DFT results

[PET-OMat-S (machine-learned potential)] tetragonal intermetallic YRu4Pb6 (I-42m) (remark: without LO-TO splitting): highest Γ-point phonon frequency = 216 cm-1
[hybrid DFT (HSE06)] cubic intermetallic Pt6GaSn (Fm-3m): DOS within ~0.2 eV of EF = 0.363 states/eV per atom
[DFT (r2SCAN)] tetragonal La2Sb (lanthanum antimonide) (I4/mmm), +2.4% biaxial strain in the (001) plane: strain component in the direction normal to (001) = -1.492 %
[Stillinger-Weber (force field)] Cd4SeTeS2 (Amm2), +0.8% biaxial strain in the (100) plane: cell volume per atom = 28 Å^3/atom
[EAM (force field)] rhombohedral intermetallic Fe2CoPd3Ni2 (R3m), at 1.5 GPa: cell volume per atom = 13 Å^3/atom
[DFT (r2SCAN)] Cd2OSe (I-42d): calculated E_gap = 0.3 eV
[DFT-PBEsol] orthorhombic K2PdS2 (potassium palladium sulfide) (Cmc21): cell volume per atom = 24 Å^3/atom
[BEEF-vdW] Rh4Ni (R-3m): calculated E_gap = 0.0 eV
[MACE-MPA-0 (machine-learned potential)] monoclinic Ga2ScAl3N4P2 (Cm), +1% biaxial strain in the (001) plane: ΔE vs. the undeformed cell = 1.497 meV/atom, average in-plane stress (tensile positive) = 1.601 GPa
[AM05] Ir5Au (Cmmm): calculated E_gap = 0.0 eV
[AM05] triclinic MgLiCuSiSTe3 (P1) (remark: doubtful: it includes the strain energy of another functional's geometry): enthalpy of formation = -0.5 eV per atom
[DFT-PBEsol] orthorhombic intermetallic Sc6CrIr5 (Immm): cell volume per atom = 16 Å^3/atom
[EAM (force field)] tetragonal intermetallic Ta3Mo4 (I4mm): lowest zone-center optical phonon frequency (negative if imaginary) = 70.36 cm-1
[hybrid DFT (HSE06)] trigonal Mn2Ir3Ge (manganese iridium germanide) (P-3m1), at 6 GPa: stiffness matrix element C13 = 156.2 GPa, stiffness matrix element C33 = 437.1 GPa, stiffness matrix element C44 = 94.50 GPa, highest spin moment of any atom = 4.103 μ_B, isotropic Poisson ratio (VRH) = 0.319, longitudinal wave speed cL in a polycrystal = 5.065 km s⁻¹
[PET-OMAD-S (machine-learned potential)] Ga8P4As3Sb (P3m1), +2% uniaxial strain along [11-20]: ΔE vs. the undeformed cell = 2.502 meV/atom, tension-positive uniaxial stress = 1.827 GPa
[DFT-PBEsol] monoclinic CaSrO4 (calcium strontium oxide) (C2/m), at 12 GPa: calculated smallest direct gap = 2.622 eV
[DFT-PBEsol] monoclinic ZrSnPt2S8 (zirconium tin platinum sulfide) (C2/m): cell volume per atom = 21 Å^3/atom
[DFT (r2SCAN)] monoclinic BaCaN4 (barium calcium nitride) (C2), +1.5% shear strain between [001] and [010]: avg. NN distance rNN = 1.644 angstrom, shortest Ba–neighbor distance in the first coordination shell = 2.595 angstrom, maximum distance from Ba to its first-shell neighbors = 3.021 angstrom
[DFT (r2SCAN)] KTlCdZrS4 (I222) (remark: doubtful): harmonic average of the effective mass of holes over crystal directions = 0.925 mₑ
[hybrid DFT (HSE06)] orthorhombic CdSiO3 (Pnma): calculated smallest direct gap = 4.388 eV [measured: CdSiO3 (P21/c): band gap = 5.1 eV (powder, 10 K, synchrotron UV-VUV luminescence excitation edge)]
[hybrid DFT (HSE06)] MnWS2Se2 (P-3m1): magnetization M = 0.5 Bohr magnetons per atom
[hybrid DFT (HSE06)] tetragonal Fe7Si (iron silicide) (I4/mmm): DOS within ~0.2 eV of EF = 0.294 states/eV per atom, spin polarisation near the Fermi level = -21.37 %, highest spin moment of any atom = 2.859 μ_B
[DFT (r2SCAN)] monoclinic Rb2LaSbTe3S (Pm): enthalpy of formation = -1.3 eV per atom
[DFT-PBEsol] monoclinic Mg4MnCd3S4Te4 (Cm), +3% uniaxial strain along [010]: highest spin moment of any atom = 4.218 μ_B, ΔE vs. the undeformed cell = 3.009 meV/atom, tension-positive uniaxial stress = 1.155 GPa
[SevenNet-l3i5 (machine-learned potential)] NaSr2Ca2B3N6 (Fmmm): lowest zone-center optical phonon frequency (negative if imaginary) = 62.44 cm-1
[DFT (LDA)] monoclinic Te2O2SeS (Pm), -1% biaxial strain in the (001) plane: calculated E_gap = 1.5 eV
[DFT (LDA)] hexagonal Ta2SiC (P63/mmc): DOS within ~0.2 eV of EF = 0.327 states/eV per atom
[SCAN] HgAlSbS (R3m) (remark: doubtful: it includes the strain energy of another functional's geometry): enthalpy of formation = -0.3 eV per atom
[DFT-PBEsol] MgScHf (I4mm): lowest zone-center optical phonon frequency (negative if imaginary) = 166.3 cm-1
[DFT (r2SCAN)] tetragonal intermetallic Ti2Ag3 (P4/nmm): cell volume per atom = 17 Å^3/atom
[HSE06+D3(BJ)] monoclinic Hf2Zr2Se7Te (Cm): calculated smallest direct gap = 0.394 eV
[DFT-PBEsol] MnAl2Ga (P63/mmc), spins up-down-up-down: magnetization M = 0.0 Bohr magnetons per atom